Calculated properties

crystal; symmetry; case; method; remark; net magnetic moment μ [Bohr magnetons per atom]; experiment
HfRuCoZn; F-43m; on the lattice of HfRuCoAl; PBEsol+SOC; -; 0.0; -
tetragonal MnRh₂Ta; P4/mmm; -; TASK; -; 0.9; -
tetragonal CrPt₄; I4/m; -; PBEsol; not the ground state; 0.2; -
tetragonal As₂Cr₃O₂Sr₂; I4̄m2; under biaxial strain of -2% in the (001) plane; PBEsol; -; 0.4; -
tetragonal CoIrRh₂; I4̄m2; -; AM05; -; 0.5; -
tetragonal MnNaSb; P4/nmm; -; HSE06; not the ground state; 1.7; -
orthorhombic AlGdPdZn₂; Imm2; -; HSE06; -; 1.5; -
MoAu8; I4/mmm; -; r2SCAN; -; 0.4; -
Mo3Rh2Co; P-6m2; at 8 GPa; HSE06; doubtful: the run may have ended in a false, metastable or unconverged electronic or spin state; 0.4; -
tetragonal Ag₂CoCu; P4/mmm; -; r2SCAN; -; 0.5; -
rhombohedral AlCrF₆; R3̄; -; r2SCAN; -; 0.4; -
orthorhombic MgMnPt₂; Pmmm; +0.75% strain applied along the [110] axis; r2SCAN; -; 0.0; -
tetragonal ruthenium sesquisilicide (Ru₂Si₃); I4/mmm; -; r2SCAN+D3(BJ); -; 0.2; -
cubic BaFeO₃; Pm3̄m; under biaxial strain of -1.5% in the (001) plane; PBEsol+SOC; -; 0.7; unstrained BaFeO3 (cubic perovskite, Pm-3m): saturation moment per atom 0.7 μB (powder, in a saturating field, magnetisation)
Heusler Co₂FeGa; -; under biaxial strain of +2.4% in the (001) plane; optB86b-vdW; -; 1.3; unstrained Co2FeGa (Fm-3m): net moment 1.26 μB/atom
orthorhombic ordered PrAgZn₀.₅Hg₀.₅Ga₂; C222; -; PBEsol; -; 0.4; -
rhombohedral FeO₆Y₂Zn; R3̄; at the lattice parameters of La₂FeZnO₆; LDA; -; 0.2; -
tetragonal FeRhSi₂; P4/mmm; -; r2SCAN; -; 0.3; -
tetragonal ordered Al₃Mo₀.₅W₀.₅Co₂; I4/mmm; -; AM05; -; 0.0; -
tetragonal Ba₂CoLi₂O₂Se₂; I4/mmm; -; mBEEF; -; 0.2; -
ErPtBi; F-43m; on the lattice of ErPtSb; WC; -; 0.9; -
orthorhombic Bi₂CdEu₂; Cmc2₁; -; HSE12s; doubtful: it relaxed to a cell whose proportions differ from the given one's by over 8%; 2.8; -
rhombohedral F₆RhZn; R3̄; +2.4% (0001) biaxial strain, out-of-plane dimension fixed; PBEsol; -; 0.1; -
LaCo2Al; R-3m; -; PBEsol; doubtful: it relaxed to a cell whose proportions differ from the given one's by over 8%; 0.2; -
TaRuPt4; F-43m; -; LDA; -; 0.2; -
rhombohedral Ba₂LaO₆Ru; R3̄; -2% strain applied along the [112̄0] axis; HSE06; not the ground state; 0.3; -
CrNbHfN3; Imm2; -; HSE06; -; 0.4; -
tetragonal ErFSe; P4/nmm; at the lattice parameters of ErSF; HSE12s; -; 1.0; -
hexagonal N₂SeSnV₄; P6̄m2; -; r2SCAN; doubtful; 0.0; -
tetragonal CoCu₅; P4/mmm; +2.25% strain applied along the [001] axis; PBEsol; -; 0.3; -
cubic MnSn; P2₁3; -; LDA; -; 1.6; -
tetragonal CuInTi₂; P4/mmm; -; r2SCAN; -; 0.6; -